Simulation summary

## CdInAlO4 [R3m, #160]
GGA-PBEsol results
volume: 12.2 Å³/atom

## rock-salt MgO
PBE+D3(BJ) results
volume: 9.6 Å³/atom
observed: volume = 9.34 Å³/atom (diffraction)

## CuPtSb [F-43m]
DFT-LDA results
volume: 18.1 Å³/atom

## spinel Y2CdS4 [Fd-3m, #227]
MACE-MPA-0 (machine-learned potential) results
volume: 26.0 Å³/atom

## TaNb4C5 [C2/m], -1.5% uniaxial strain along [010]
PET-OMAD-S (machine-learned potential) results
volume: 10.9 Å³/atom

## Sc3In2Al3N8 [Cm], +0.75% biaxial strain in the (010) plane
GGA-PBE results
volume: 11.0 Å³/atom

## NiZnGa2 [P-3m1, #164], external pressure of 2 GPa
AM05 results
volume: 15.1 Å³/atom

## MoFeGa2Ge2 [P-4m2, #115], under uniaxial strain of -1.6% in the [100] direction
PET-OMat-S (machine-learned potential) results
volume: 16.0 Å³/atom

## Hf2ZrSiO8 [Cmmm, #65]
GGA-PBEsol results
volume: 11.2 Å³/atom

## InGaAl4N6 [Cm, #8], -1.6% equibiaxial strain in (100)
PET-OMAD-S+D3(BJ) (machine-learned potential) results
volume: 11.0 Å³/atom

## Ca2PbSnO6 [P4/mmm, #123]
MACE-MPA-0 (machine-learned potential) results
volume: 14.4 Å³/atom

## SrCaPt3O8 [R3m, #160]
PET-OMAD-S (machine-learned potential) results
volume: 13.6 Å³/atom

## ordered PbZr0.5Ti0.5O3 [Pmm2, #25], +1.2% equibiaxial strain in (001)
GGA-PBE results
volume: 14.3 Å³/atom

## ordered Sn0.375Ge0.625 [P3m1, #156], under uniaxial strain of +2.25% in the [11-20] direction
GGA-PBEsol results
volume: 27.4 Å³/atom

## WHf2SiO8 [Pm, #6], external pressure of 1.5 GPa
PET-OMAD-S (machine-learned potential) results
volume: 10.9 Å³/atom

## Sc4AlInN6 [C2/m, #12], under uniaxial strain of +1% in the [010] direction
PET-OMAD-S (machine-learned potential) results
volume: 11.0 Å³/atom

## CSi7 [R3]
GFN1-xTB (tight binding) results
volume: 17.3 Å³/atom

## α-SnSe, under uniaxial strain of +1.5% in the [100] direction
rev-vdW-DF2 results
volume: 27.5 Å³/atom
observed: unstrained SnSe (Fm-3m): volume = 27.27 Å³/atom (diffraction)

## ordered Mg0.5Cd0.5Te [P-4m2, #115]
SevenNet-l3i5 (machine-learned potential) results
volume: 35.4 Å³/atom

## TaSbS5 [I4mm, #107]
GGA-PBE results
volume: 37.6 Å³/atom

## tetragonal perovskite SrZrO3
MACE-MPA-0 (machine-learned potential) results
volume: 14.4 Å³/atom
observed: SrZrO3 (Pnma): volume = 13.79 Å³/atom (diffraction)

## HgZn2O3 [R3, #146], +3.6% equibiaxial strain in (0001)
SevenNet-0+D3(BJ) (machine-learned potential) results
volume: 14.4 Å³/atom

## CdTe [P6_422, #181]
GGA-PBEsol results
volume: 30.5 Å³/atom
observed: CdTe (F-43m): volume = 34.01 Å³/atom (diffraction)

## CoNiSe2 [P-3m1, #164]
GGA-PBEsol results
volume: 14.4 Å³/atom